Task: estimate the HSE06 result for Ga2Mg2Te2S3 (P-3m1).
Answer: calculated smallest direct gap 2.85 eV

Q: What does HSE06 give for ZrMnN2 (Pnma)?
A: The calculated smallest direct gap is 2.04 eV, the calculated electronic band gap E_g with SOC included is 1.85 eV, the crystal density is 5.41 g/cm^3 and the energy relative to competing phases is -45 meV per atom.

Q: What does HSE06 give for BeBCN3 (P63/m)?
A: The calculated smallest direct gap is 3.22 eV, the crystal density is 1.80 g/cm^3 and the energy relative to competing phases is -23 meV per atom.

Q: What does HSE06 give for germanium (Cmcm)?
A: The calculated smallest direct gap is 0.77 eV.

Task: estimate the HSE06 result for V2SnO7 (Pa-3).
Answer: calculated smallest direct gap 4.27 eV and calculated electronic band gap E_g with SOC included 4.26 eV

Measurements on TiLi5N3 (cubic, Ia-3) find a density of 2.3 g/cm³.
Q: What does r2SCANh give for TiLi5N3 (Imm2)?
A: The calculated smallest direct gap is 4.42 eV, the crystal density is 2.46 g/cm^3 and the energy relative to competing phases is 6 meV per atom.

Task: estimate the HSE06 result for NbHfMg3La3O12 (Ia-3).
Answer: calculated smallest direct gap 5.37 eV

Q: What does HSE06 give for MgNaK3Cl6 (R-3c)?
A: The calculated smallest direct gap is 6.71 eV.

Task: estimate the r2SCAN+rVV10 result for CdPbCaF6 (P-3m1).
Answer: calculated smallest direct gap 4.34 eV

Task: estimate the HSE06 result for TcHg6Ag16NaSi8O32 (C2).
Answer: calculated smallest direct gap 1.58 eV

Task: estimate the r2SCAN+rVV10 result for MgK2Br4 (Pbam).
Answer: calculated smallest direct gap 4.55 eV

Q: What does HSE06 give for calcium monoaluminate (P21/m)?
A: The calculated smallest direct gap is 6.45 eV.

Q: What does HSE06 give for Sc3AsSe3 (Pm-3m)?
A: The calculated smallest direct gap is 0.21 eV and the calculated electronic band gap E_g with SOC included is 0.00 eV.

In experiments on Sr3SiO (Pnma), the band gap is 0.84 eV (powder, diffuse reflectance) and the optical gap is 0.84 eV (from a Tauc plot for a direct gap, at room temperature, by diffuse reflectance, on a pressed powder).
Task: estimate the HSE06 result for Sr3SiO (P63/m).
Answer: calculated smallest direct gap 1.55 eV, calculated electronic band gap E_g with SOC included 1.54 eV, crystal density 3.92 g/cm^3 and energy relative to competing phases 49 meV per atom

Q: What does HSE06 give for Be2CaAs2 (Pnma)?
A: The calculated smallest direct gap is 1.06 eV and the calculated electronic band gap E_g with SOC included is 1.00 eV.

Q: What does HSE06 give for trigonal zirconium(IV) molybdate (P-31c)?
A: The calculated smallest direct gap is 4.58 eV and the calculated electronic band gap E_g with SOC included is 4.46 eV.

Task: estimate the HSE06 result for CuTiVS4 (Pmma).
Answer: calculated smallest direct gap 0.32 eV

Q: What does HSE06 give for BaZn3N3H6ClF4 (P1)?
A: The calculated smallest direct gap is 4.70 eV, the calculated electronic band gap E_g with SOC included is 4.62 eV, the crystal density is 3.30 g/cm^3 and the energy relative to competing phases is 79 meV per atom.

As measured, P (P-1) has a band gap of 1.9 eV (fibrous red phosphorus).
Q: What does HSE06 give for beta-white elemental phosphorus?
A: The calculated smallest direct gap is 3.79 eV.

Q: What does HSE06 give for ordered Sn0.125Ge0.75Si0.125 (I-42m)?
A: The calculated smallest direct gap is 0.73 eV and the calculated electronic band gap E_g with SOC included is 0.45 eV.

Task: estimate the HSE06 result for caesium trivanadate (P21/m).
Answer: calculated smallest direct gap 3.61 eV

Task: estimate the HSE06 result for TiPtMg2Cs2Sb2O12 (P-1).
Answer: calculated smallest direct gap 3.29 eV

As measured, MoSe0.5S1.5 (alloy, P63/mmc) has an optical gap of 1.79 eV (1 layer, photoluminescence).
Task: estimate the HSE06 result for ordered MoSe0.5S1.5 (Pnma).
Answer: calculated smallest direct gap 1.94 eV and calculated electronic band gap E_g with SOC included 1.53 eV

Measurements on GaAl3O6 (alloy, R-3c) find a band gap of 7.88 eV (film, XPS energy-loss onset).
Task: estimate the HSE06 result for GaAl3O6 (Cm).
Answer: calculated smallest direct gap 5.88 eV and calculated electronic band gap E_g with SOC included 5.71 eV